DFT results

Task: estimate the r2SCANh result for Pb₅S₂I₆ (space group C2/m).
Answer: volume 37.3 Å³/atom
In experiments on Pb5S2I6 (C2/m), the volume is 35.26 Å³/atom (diffraction).

Q: What does QSGW with the vertex give for SnTl₂S₃ (space group C2/m) (based on the r²SCAN-rVV10 crystal structure)?
A: The calculated energy gap is 2.02 eV.
Experimentally, SnTl2S3 (C2/m) has a band gap of 1.44 eV (indirect).

Task: estimate the r2SCAN meta-GGA result for CaTiSiO5 (space group C2/c).
Answer: volume 11.5 Å³/atom
In the lab, it shows a volume of 12.44 Å³/atom (diffraction).

Task: estimate the RPBE result for brucite Mg(OH)2 (space group P-3m1) (remark: it relaxed far from the starting structure).
Answer: highest Γ-point phonon frequency including LO-TO splitting 3794 cm⁻¹

Q: What does PBE0 give for KZn₄B₃O₉ (space group P2/c)?
A: The volume is 13.0 Å³/atom.
In the lab, it shows a volume of 12.70 Å³/atom (diffraction).

Task: estimate the PBE0 result for corundum-type Nb₂Co₄O₉.
Answer: lattice constant a 5.169 Å and c-axis lattice parameter 14.091 Å
As measured, Nb2Co4O9 (P-3c1) has a = 5.177, c = 14.168 Å (diffraction).

Q: What does r2SCAN0 give for MnWO4 (space group P2/c) (on the r2SCAN+U structure)?
A: The calculated smallest direct gap is 4.55 eV.

Task: estimate the HSEsol result for KBOC (space group R3m).
Answer: calculated smallest direct gap 6.89 eV

Task: estimate the r2SCAN+D4 result for Ir3Ge7-type molybdenum antimonide.
Answer: net magnetic moment μ 0.00 μ_B/atom

Task: estimate the r2SCAN+rVV10 result for MnSO4 (space group Cmcm).
Answer: volume 11.8 Å³/atom
As measured, it has a volume of 12.09 Å³/atom (diffraction).

Q: What does optB86b-vdW give for rocksalt titanium carbide?
A: The aggregate shear modulus is 186 GPa, the Young's modulus of a randomly oriented polycrystal is 451 GPa, the isotropic Poisson ratio ν is 0.211, the second-order elastic constant C11 is 542 GPa, the second-order elastic constant C12 is 119 GPa and the second-order elastic constant C13 is 119 GPa.
Experiment gives TiC (Fm-3m) a shear modulus of 186 GPa (single crystal, 298 K), a Young's modulus of 451 GPa (fcc), a Poisson's ratio of 0.19 (ceramic, 298 K, hot-pressed, pulse echo overlap), a C11 of 514.5 GPa and a C12 of 113 GPa (NaCl structure).

Task: estimate the HSE06 hybrid DFT result for neodymium(III) telluride (space group Pnma) (based on the r²SCAN-rVV10 crystal structure) (remark: 4f levels left out).
Answer: calculated smallest direct gap 0.37 eV
Experimentally, Nd2Te3 (Th3P4 type, I-43d) has a band gap of 0.6 eV.